{"formula": "trigonal ZnS", "sg": "#156", "xc": "DD-RSH-CAM", "calculated minimum direct band gap [eV]": 4.138, "experimental value": "ZnS (β, F-43m): band gap = 3.6 eV (0 K)"}
{"formula": "HfAlC2", "sg": "P4/mmm", "case": "+2.4% uniaxial strain along [001], other dimensions held", "xc": "GGA-PBEsol", "remark": "without LO-TO splitting", "top zone-centre optical mode [cm⁻¹]": 600}
{"formula": "GaAlAsBi", "sg": "P3m1", "xc": "GGA-PBEsol", "remark": "doubtful; metallic, and in good metals electrons carry most of the heat; the lattice part leaves out scattering by electrons, so may be too high", "lattice thermal conductivity κL along c at room temperature [W m-1 K-1]": 2.542}
{"formula": "orthorhombic Cs₂Se", "sg": "#43", "xc": "HSE", "calculated minimum direct band gap [eV]": 2.926}
{"formula": "trigonal Mg₅ZnO₆", "sg": "#164", "case": "(0001) plane strained biaxially by +2.25%, remaining dimensions unchanged", "xc": "revM11", "calculated minimum direct band gap [eV]": 11.13}
{"formula": "tetragonal Ti₂Sn", "sg": "#139", "xc": "MACE-MPA-0 (machine-learned potential)", "atomic volume [A^3/atom]": 18.3, "experimental value": "Ti2Sn (P63/mmc): volume = 17.81 Å³/atom (diffraction)"}
{"formula": "monoclinic In₃AlNP₃", "sg": "#8", "xc": "GGA-PBEsol", "a-axis lattice constant [angstrom]": 13.12, "b [angstrom]": 3.842, "c-axis lattice parameter [angstrom]": 6.783, "density ρ [g/cc]": 4.738, "mean nearest-neighbor separation [angstrom]": 2.299, "β (conventional cell) [deg]": 101.2}
{"formula": "hexagonal SrZn₂Pd₃", "sg": "#191", "xc": "r2SCAN+SOC", "formation enthalpy [eV per atom]": -0.68}